Formula; Space group; System; experiment; Theory; Remark; Result
MoIr2Cu; P4/mmm, tetragonal; -; -; DFT-HSE06; -; "electronic DOS in a window of about ±0.2 eV centered on the Fermi energy 0.611 states/eV per atom; average electron speed at the Fermi level 6.623 10⁵ m/s; G_Hill 134.5 GPa; VRH-averaged elastic modulus E 346.5 GPa; elastic tensor component C11 520.5 GPa; elastic tensor component C12 132.7 GPa"
HBr phase III; -; under 1.5 GPa pressure; -; rVV10; without LO-TO splitting; ω_max(Γ) 2134 cm-1
CoBiSe; Pmn2_1, orthorhombic; at the lattice parameters of CoBiTe; -; DFT-r2SCAN; -; lowest optical phonon frequency at Γ (imaginary shown as negative) 76.06 cm-1
Ba4Sr6PdPt; C2/m, monoclinic; -; -; SOGGA; doubtful: it includes the strain energy of another functional's geometry; enthalpy of mixing ΔH_mix from the Immm end members Ba2Sr3Pd and Ba2Sr3Pt -1.128 meV/atom
MoPd4; R-3m; -0.75% biaxial strain in the (0001) plane; -; DFT-HSE06; -; average volume per atom 15 Å³ per atom
Au2MnGeS4; I-4, tetragonal; at the lattice parameters of Ag2MnGeS4; -; DFT (LDA); -; largest local spin magnetic moment μ_spin 3.968 Bohr magnetons
Ag5In; R32; -; -; DFT-PBEsol; -; lowest optical phonon frequency at Γ (imaginary shown as negative) 70.31 cm-1
ScHfRuNi; F-43m; -; -; DFT (LDA); -; "electronic DOS in a window of about ±0.2 eV centered on the Fermi energy 0.653 states/eV per atom; average electron speed at the Fermi level 4.669 10⁵ m/s"
La2Co2Al; Immm, orthorhombic; -; -; r2SCAN+rVV10; -; calculated bandgap energy 0.0 eV
Y2LuFeO; P4/mmm; at 15 GPa; -; DFT-r2SCAN; -; net spin moment 0.4 μB per atom
Ca2AgGa; Fm-3m, cubic; -; -; r2SCAN+SOC; -; average volume per atom 25 Å³ per atom
WSSe; P-6m2, hexagonal; under +1.2% shear between [1-100] and [0001]; -; HSE06+D3; -; lowest optical phonon frequency at Γ (imaginary shown as negative) 21.10 cm-1
CdI2-type SiS2; P-3m1; -; SiS2 (Ibam): formation enthalpy -250.6 kJ/mol, or -0.8658 eV/atom (298 K); HSE06+D3(BJ); doubtful: it includes the strain energy of another functional's geometry; E_form -0.8 eV per atom
Mg2HgZnTe4; Pmm2; +1.6% biaxial strain in the (100) plane; -; DFT-r2SCAN; -; calculated bandgap energy 1.2 eV
ordered Cs0.6Li0.4Br; Imm2, orthorhombic; -; -; DFT-PBEsol; -; average volume per atom 33 Å³ per atom
CaTiSb2; R3m, rhombohedral; -; -; AM05; -; lowest optical phonon frequency at Γ (imaginary shown as negative) 111.9 cm-1
TaPd2; Immm, orthorhombic; -; volume 15.36 Å³/atom (diffraction); DFT (LDA); -; average volume per atom 15 Å³ per atom
BaSrPt; I4mm, tetragonal; -; -; DFT-PBEsol; -; E_form -0.5 eV per atom
In2Al3N5; I-4m2; -; -; PET-OMAD-S (machine-learned potential); -; E_form -0.8 eV per atom
vacancy-ordered double perovskite Rb2PbCl6; Fm-3m, cubic; at the lattice parameters of Rb2PoCl6; -; DFT-r2SCAN; -; "mean clamped-ion dielectric constant 2.931; long-wavelength index of refraction (isotropic average) 1.712; birefringence Δn (n_e − n_o) 0.000"
WMoN; P4/nmm, tetragonal; at the lattice parameters of VMoN; -; DFT-PBEsol; -; electronic DOS in a window of about ±0.2 eV centered on the Fermi energy 0.458 states/eV per atom
Ba2SeH2; I4/mmm, tetragonal; -; -; DFT (LDA); without LO-TO splitting; ω_max(Γ) 886 cm-1
V2Ag3Zn; P4/mmm, tetragonal; -; -; DFT-PBEsol; "not the ground state; doubtful; without LO-TO splitting"; ω_max(Γ) 236 cm-1
Zr2Ti2SnSb; I4mm; -; -; DFT-r2SCAN; without LO-TO splitting; ω_max(Γ) 297 cm-1
InPtAl5; P4/mmm, tetragonal; -; -; MACE-MPA-0 (machine-learned potential); -; "elastic tensor component C11 131.7 GPa; elastic tensor component C12 50.91 GPa; elastic tensor component C13 61.84 GPa; elastic tensor component C33 127.0 GPa; elastic tensor component C44 -1.63 GPa"
Cu2ZnHfSe4; I-4, tetragonal; -; -; DFT (LDA); -; CBM effective mass 0.51 m_0
ordered Sc0.5Ga0.5N; P3m1, trigonal; -3% uniaxial strain parallel to [1-100]; -; DFT-r2SCAN; -; "strain energy E_s 6.731 meV/atom; tension-positive uniaxial stress -5.494 GPa"
La2FeCoO6; R-3; -; -; DFT-HSE06; -; calculated bandgap energy 3.1 eV
SeO3; R-3c, rhombohedral; -; SeO3 (P-421c): volume 15.32 Å³/atom (diffraction); DFT-PBEsol; -; average volume per atom 10 Å³ per atom
ordered SrTa0.5Nb0.5F7; Pm, monoclinic; -; -; DFT-r2SCAN; -; average volume per atom 13 Å³ per atom
CaCo2O6; P-31m, trigonal; -; -; DFT-r2SCAN; -; "lattice parameter a 4.807 Å; cell length c 5.030 Å; calculated density 4.189 g/cm³; average nearest-neighbor distance ⟨d_NN⟩ 1.878 Å; smallest first-neighbour distance of cobalt 1.819 Å; longest center-to-vertex distance in the Co coordination polyhedron 1.819 Å"
ordered GaP0.2As0.6Sb0.2; Imm2, orthorhombic; at the lattice parameters of Al5PAs3Sb; -; LAK; -; calculated bandgap energy 1.0 eV